Simulation summary

Crystal, Symmetry, Case, Method, Remark, Result, experiment
Sb2GaAs3, P3m1, in the In2GaAs3 lattice, PW91, -, DOS within ~0.2 eV of E_F 0.405 states/eV per atom, -
Mo7Ta, C2/m, -, r2SCAN meta-GGA, -, DOS within ~0.2 eV of E_F 0.508 states/eV per atom, -
4H-SiC, P63mc, +2% biaxial strain in the (11-20) plane, PBE0@PBE, -, calculated smallest direct gap 4.858 eV, "unstrained SiC (3C, F-43m): smallest direct gap = 5.8 eV (X5v-X1c critical point transition, assigned with band calculation, reflectivity)"
TaWSb2, P-6m2, -, MACE-MPA-0 (machine-learned potential), without LO-TO splitting, highest phonon wavenumber at q = 0 (without LO–TO splitting) 193 cm⁻¹, -
TiZr2HfN4, Pmm2, -, r2SCAN meta-GGA, -, longest Ti–neighbour distance in the first coordination sphere 2.252 Å, -
hexagonal lanthanum oxide, P-3m1, under uniaxial strain of +2% in the [0001] direction, SevenNet-l3i5+D3(BJ) (machine-learned potential), -, energy relative to the unstrained structure 1.788 meV/atom; uniaxial normal stress (compression negative) 1.782 GPa, -
ZrSi3C3Sn, P3m1, -, r2SCAN+rVV10, doubtful: it includes the strain energy of another functional's geometry, ΔH_f 0.27 eV per atom, -
TiSi3C4, P3m1, "(0001) biaxial strain, ε = -0.8%", DFT (PBEsol), -, cell volume per atom 10.8 Å³/atom, -
K2HF, P4/mmm, -, r2SCAN meta-GGA, doubtful, electron effective mass 0.75 m0, -
cesium hexafluoromanganate(IV), Fm-3m, -, DFT (PBEsol), doubtful, reciprocal of the direction-averaged inverse hole effective mass 6.753 m0, -
lithium auride, R-3m, -, SCAN, doubtful: it includes the strain energy of another functional's geometry, relative energy E_rel vs. the CsCl-type polymorph 154.2 meV/atom, -
MgCs2H2F2, I4/mmm, under uniaxial strain of -3% in the [001] direction, HSE06@PBE, -, calculated band gap E_g 5.06 eV, -
Zn2NbZr, Amm2, -, DFT (PBE), -, cell volume per atom 17.8 Å³/atom, -
Cr2Hg4As3I3, Pm, "(100) biaxial strain, ε = +0.75%", DFT-LDA, -, magnetic moment per atom 0.66 μB/atom, -
GaInAs2, Cm, -, MACE-MPA-0 (machine-learned potential), -, ΔH_f -0.28 eV per atom, -
gallium phosphide, -, -, HSE06 hybrid DFT, -, calculated band gap E_g 2.29 eV, "band gap = 2.26 eV (cubic, 300 K)"
C40 VSi2, P6222, -, vdW-DF-cx, -, cell volume per atom 12.7 Å³/atom, volume = 12.82 Å³/atom (diffraction)
Zr2InSi, P63/mmc, -, MACE-MPA-0 (machine-learned potential), -, ΔH_f -0.46 eV per atom, -
ZnHgSe2, P3m1, "(10-10) biaxial strain, ε = -1.6%", DFT-LDA, -, cell volume per atom 24.5 Å³/atom, -
AlCo3B, Pm-3m, -, DFT (PBE), doubtful, DOS within ~0.2 eV of E_F 0.533 states/eV per atom; spin polarization near E_F -51.21 %, -
ErNbO4, I-4m2, -, PET-OMat-S (machine-learned potential), -, lowest optical phonon frequency at Γ (imaginary shown as negative) -157.2 cm⁻¹, -
ZrHfSnSrO6, R3m, "(0001) biaxial strain, ε = -1.5%", DFT (PBE), -, lattice parameter a 5.802 Å; c-axis length 14.83 Å; ρ 6.590 g/cm3; average nearest-neighbor distance ⟨d_NN⟩ 2.119 Å; distance from hafnium to the closest atom in its first coordination shell 1.995 Å; longest Hf–neighbour distance in the first coordination sphere 2.187 Å, -
Cu2FeGeS4, Fmm2, -, DFT (PBE), -, longest Fe–neighbour distance in the first coordination sphere 2.298 Å, -
tungsten triselenide, Pm-3m, -, WC, -, bulk modulus K 82 GPa, -
CdMgC12, P6/mmm, P = 15 GPa, DFT (PBE), -, DOS within ~0.4 eV of E_F 0.169 states/eV per atom, -
WSi3O8, C2, under uniaxial strain of +1% in the [001] direction, HSE06@PBE, -, calculated band gap E_g 2.66 eV, -
ZrSiC2, P3m1, -, revPBE, -, calculated smallest direct gap 1.206 eV, -
In4NSb3, Amm2, -, DFT-LDA, -, lattice parameter a 4.248 Å; b 8.674 Å; c-axis length 12.15 Å; ρ 6.219 g/cm3; average nearest-neighbor distance ⟨d_NN⟩ 2.470 Å, -
RuCoAl, Cmcm, +3% biaxial strain in the (001) plane, DFT (PBEsol), -, cell volume per atom 13.0 Å³/atom, -
Hg8S5Se3, P3m1, -, PET-OMAD-S (machine-learned potential), -, cell volume per atom 26.6 Å³/atom, -
CaMgZn4As4, P2/m, -2.4% biaxial strain in the (001) plane, PET-OMAD-S (machine-learned potential), -, cell volume per atom 18.9 Å³/atom, -
Sr2Br3I, P-6m2, -, DFT (PBEsol), doubtful: it includes the strain energy of another functional's geometry, ΔH_f -1.98 eV per atom, -